Within r2SCAN, FeCo8 [I4/mmm] is found to have a net spin moment of 1.9 μB/atom. Within r2SCAN, tetragonal Mn₂Fe₄SiGe [P4/mmm] (remark: doubtful: it relaxed to a cell whose proportions differ from the given one's by over 8%) is found to have a net spin moment of 1.6 μB/atom. Within PBEsol, monoclinic Mn₇Ga₂O₆ [C2/m] is found to have a net spin moment of 1.5 μB/atom. tetragonal LaRuCrSi₂ [I4̄m2] was studied in PBEsol, where its net spin moment equals 0.4 μB/atom. monoclinic Ni₄AuIn [C2/m] (on the lattice of Pd4AuIn) was studied in PBEsol, where its net spin moment equals 0.2 μB/atom. Experimentally, HfFe2 (Fd-3m) has a saturation moment per atom of 1.12 μB (4.2 K, saturation magnetization). cubic HfFe₂ [Fd3̄m] was studied in HSE06, where its net spin moment equals 1.3 μB/atom. Within PBEsol, HfMnCoPt [Pmmm] (-0.5% biaxial strain in the (001) plane) is found to have a net spin moment of 0.9 μB/atom. Pb4Fe3O8Cl [P4/mmm] was studied in WC, where its net spin moment equals 0.8 μB/atom.